{"formula": "ScZn₁₁Al", "sg": "Imm2, #44", "case": "slab: large", "xc": "RPBE", "remark": "relaxed again to a volume 8% larger than its try's", "adsorption energy of Cl by RPBE [eV]": -1.49, "adsorption energy of OH by RPBE [eV]": -1.13, "adsorption energy of Cl less that of OH by RPBE [eV]": -0.361}
{"formula": "D022 TaAl₃", "sg": "I4/mmm, #139", "xc": "r²SCAN", "surface energy of the lowest termination of the easiest face [J/m²]": 1.72, "work function of the lowest termination of the easiest face [eV]": 4.26}
{"formula": "Er₂MnIr₃", "sg": "P6₃/mmc, #194", "xc": "r²SCAN", "root-mean-square Fermi velocity [10⁵ m/s]": 1.72, "plasma frequency along a [eV]": 1.78, "plasma frequency along b [eV]": 1.78, "plasma frequency along c [eV]": 1.55}
{"formula": "Fe₇Ga", "sg": "I4/mmm, #139", "xc": "r²SCAN", "remark": "27% if the elements aren't told apart", "share of the equilibrium shape on its main form of face [%]": 16}
{"formula": "PrP", "sg": "Fm-3m", "xc": "r2SCAN+rVV10", "density [g/cm³]": 5.44, "states at Fermi level [per eV per atom]": 0.084, "measured": "density = 5.72 g/cm³"}
{"formula": "CsI₂", "sg": "I4/mmm, #139", "case": "(001) surface plane", "xc": "the study of adsorption in HSE06+D4 (starting from r2SCAN+rVV10's structures)", "adsorption energy of CO by HSE06+D4 [eV]": -0.20}
{"formula": "Na2ZnF4", "sg": "Pbam", "xc": "HSE", "net moment [μB/atom]": 0.0}
{"formula": "Rb2In3", "sg": "I4/mmm", "xc": "r²SCAN", "volume [Å³/atom]": 38}
{"formula": "ScHf₄NbSi₄", "sg": "P4/m, #83", "xc": "r²SCAN", "elongation of the equilibrium shape": 1.09, "flatness of the equilibrium shape": 1, "share of the equilibrium shape on its main form of face [%]": 19.8, "mean surface energy of the equilibrium shape [J/m²]": 2.03, "formation energy of a 5 nm particle [eV per atom]": -0.540, "sphericity of the equilibrium shape": 0.96}
{"formula": "Bi₁₅ScO₂₄", "sg": "P1, #1", "case": "(101̄) surface plane", "xc": "r²SCAN", "surface energy [J/m2]": 0.2}
{"formula": "tetragonal LaVO₄", "sg": "I4₁/amd, #141", "xc": "HSE", "calculated band gap [eV]": 4.6, "measured": "LaVO4 (monoclinic monazite, P21/c): band gap = 3.5 eV (powder)"}
{"formula": "InGa2AlO6", "sg": "Pna21", "xc": "HSE", "energy of formation [eV/atom]": -2.1}
{"formula": "Ba3Sc2O6", "sg": "I4/mmm", "xc": "r2SCAN+rVV10", "calculated least direct gap [eV]": 2.34}
{"formula": "K₂Mg₃SnP₄", "sg": "C222, #21", "xc": "HSE", "calculated least direct gap [eV]": 2.14, "calculated band gap with spin-orbit coupling [eV]": 1.82, "density [g/cm³]": 2.51, "energy above competing phases [meV/atom]": 31}
{"formula": "HfMoO4", "sg": "Cmmm", "xc": "r2SCAN+rVV10", "density [g/cm³]": 7.84, "energy above competing phases [meV/atom]": 138, "cohesive energy [eV/atom]": 6.89}
{"formula": "CaBiScSe₄", "sg": "P2/m, #10", "xc": "r2SCAN+rVV10", "net moment [μB/atom]": 0.0}
{"formula": "GdRhTe", "sg": "F4̄3m, #216", "case": "(110) surface plane", "xc": "r2SCAN+rVV10", "surface energy [J/m2]": 1.2}
{"formula": "Ga15Sn8IrO32", "sg": "P1", "case": "(110) surface", "xc": "r²SCAN", "remark": "may be polar", "surface energy [J/m2]": 0.9}
{"formula": "stannite Cu₂CdGeSe₄", "sg": "I4̄2m, #121", "case": "(110) surface plane, slab: large", "xc": "r²SCAN", "adsorption energy of H by r2SCAN [eV]": 0.207}
{"formula": "Cr₃Ir", "sg": "Pm3̄n, #223", "xc": "r²SCAN", "largest atomic moment [μB]": 2.04, "magnetisation [T]": 0.00, "size of the spin polarisation at Fermi level [%]": 0.00, "lead of parallel spins over the best other order [meV per magnetic atom]": -231}
{"formula": "TmYPd", "sg": "Pnma", "case": "(010) surface", "xc": "r²SCAN", "work function [eV]": 3.2}
{"formula": "Fe2Pd6Cu", "sg": "Fmmm", "xc": "r²SCAN", "largest atomic moment [μB]": 3.50, "magnetisation [T]": 0.80, "size of the spin polarisation at Fermi level [%]": 56, "lead of parallel spins over the best other order [meV per magnetic atom]": 25}
{"formula": "MgGa₂Te₄", "sg": "I4̄, #82", "xc": "r2SCAN+rVV10", "calculated band gap [eV]": 1.7}
{"formula": "Er₃CuGa₃", "sg": "C2/m, #12", "case": "(201̄) surface plane", "xc": "RPBE", "adsorption energy of C by RPBE [eV]": 1.98}